According to N12, Sc2CuGe3 [P-6m2] has a calculated band gap of 0.0 eV.
At the PET-OMat-S (machine-learned potential) level, Ta4CrMn3 [P4/mmm, no. 123] shows a lowest optical phonon at the zone centre (negative if imaginary) of 62.31 cm⁻¹.
According to vdW-DF2, Hg3ZnSTeSe2 [Amm2, no. 38] has a volume of 32 Å³/atom.
According to r2SCAN, CsAgBr2I [I4/mmm, no. 139] has a reflectance at 589 nm of 19.69 %, a refractive index at 589 nm of 0.706, an extinction coefficient at 589 nm of 0.779, a refractive index at 193 nm of 2.149 and an extinction coefficient at 193 nm of 0.567.
At the MVS level, HfVSn2S8 [P3m1, no. 156] shows a calculated band gap of 0.0 eV.
At the PBE level, YMn2Ni3 [P6/mmm] shows a net magnetic moment of 1.3 μB/atom.
At the r2SCAN level, CsMg2Sn2As3 [Pmmm, no. 47] shows a density of states within about 0.2 eV of the Fermi level of 0.155 states/eV per atom.
At the r2SCAN level, Ga2B3As3Sb2 [Imm2, no. 44] shows a density of 5.591 g/cm³, a mean distance to the nearest neighbour of 2.244 Å, a lattice constant a of 3.712 Å, a lattice constant b of 3.757 Å, a lattice constant c of 27.26 Å and a mean distance from the Ga site to its 4 nearest neighbours of 2.473 Å.
According to r2SCAN, Ba3RhC3N3 [P6_3/m, no. 176] (pressure: 6 GPa) has a change in volume of -8.949 %.
According to r2SCAN, CsTmS2 [R-3m, no. 166] (under biaxial strain of +2% in the (0001) plane, other dimensions fixed) has a largest spin moment on one atom of 1.827 μB.
According to SOGGA, ZrCu2Sn [P6_3/mmc, no. 194] (ε_biax = -2.4% in the (0001) plane) has a density of states within about 0.2 eV of the Fermi level of 0.211 states/eV per atom, an energy relative to the unstrained cell of 17.98 meV/atom and a mean in-plane stress, positive in tension of -7.381 GPa.
At the HSE06 level, Ca2Au4GaGe3 [P-4m2, no. 115] shows a calculated band gap of 0.0 eV.
According to LDA, SnHg3Se4 [I-42m, no. 121] (under uniaxial strain of -1% in the [100] direction) (remark: doubtful: the gap is so narrow that the bands may be crossed or inverted) has a calculated band gap of 0.1 eV.
According to PBEsol+D3, C16H22N2O4S [P1, no. 1] (pressure: 4 GPa) has a mean electron effective mass of 0.77 m_e.
At the TPSS level, zinc silicate-II shows a calculated smallest direct gap of 2.995 eV. Experiment gives Zn2SiO4 (willemite, R-3) a band gap of 5.4 eV.
At the PBEsol level, PtCu3Al3 [R3m, no. 160] shows a density of states within about 0.2 eV of the Fermi level of 0.367 states/eV per atom.
At the optB88-vdW level, PbZn3Se2Te2 [Pmm2, no. 25] (lattice parameters set to CdZn3Se2Te2 values) (remark: doubtful) shows a hole mass (harmonic mean over directions) of 0.329 m_e.
At the PBEsol level, beta-UCdO4 (under uniaxial strain of +2.4% in the [001] direction) (remark: without LO-TO splitting) shows a highest zone-center phonon frequency of 707 cm-1.
At the PBEsol level, Sc8Fe3RuPd4 [I4/mmm] (+1% uniaxial strain along [001]) shows a volume of 16 Å³/atom.
According to PBEsol, Hf2N2Se [P6_3/mmc, no. 194] (under biaxial strain of +1.6% in the (0001) plane, other dimensions fixed) has a hole mass (harmonic mean over directions) of 0.397 m_e, an energy relative to the unstrained cell of 9.279 meV/atom and a mean in-plane stress, positive in tension of 6.419 GPa.
According to r2SCAN+rVV10, PbGe2Si5 [Pmm2, no. 25] (pressure: 8 GPa) has a reflectance at 589 nm of 40.66 %, a refractive index at 193 nm of 1.044 and an extinction coefficient at 193 nm of 2.842.
According to r2SCANh, NaZnAs [P6_3/mmc, no. 194] has a calculated band gap of 1.4 eV.
At the HISS level, MnCo2Ge [Fm-3m] (+1% biaxial strain in the (111) plane) shows a calculated band gap of 0.0 eV. In experiments on unstrained MnCo2Ge (L21 Heusler, Fm-3m), the band gap is 0 eV (metallic, no gap).
At the HSE06 level, Pb2Sn2HgS5 [Cm] (+1% biaxial strain in the (001) plane) shows a calculated band gap of 1.0 eV.